Computed values

- CuC2NH2Br (space group P-1): r2SCAN+D3(BJ) volume 13.3 Å³ per atom [measured: volume = 13.89 Å³/atom (120 K, diffraction)]
- Ta3S2 (space group I4/mmm), on the lattice of V3S2: BEEF-vdW density of states within about 0.2 eV of the Fermi level 0.575 states/eV per atom
- Rb$_{2}$MgCdF$_{6}$ (space group Fm$\bar{3}$m, No. 225): vdW-DF-C09 lowest optical phonon at the zone centre (negative if imaginary) 64.94 cm⁻¹
- Sb4Se3 (space group Pnma): GLLB-SC computed band gap 1.94 eV
- NaSnAs (space group P6$_{3}$mc, No. 186): mTASK hole mass (harmonic mean over directions) 0.455 m_e
- BaCoS$_{2}$O$_{8}$ (space group C2/m, No. 12): PBEsol largest spin moment on one atom 2.578 μB
- FrYSe$_{2}$ (space group R$\bar{3}$m, No. 166): PBEsol elastic Debye temperature 202.1 K
- TiPtZnIn (space group F$\bar{4}$3m, No. 216): PBEsol mean Fermi velocity 3.493 10⁵ m/s, shear modulus (Hill average) 24.15 GPa, Young's modulus (Hill average) 68.71 GPa, elastic constant C11 152.0 GPa, elastic constant C12 146.3 GPa, elastic constant C44 67.33 GPa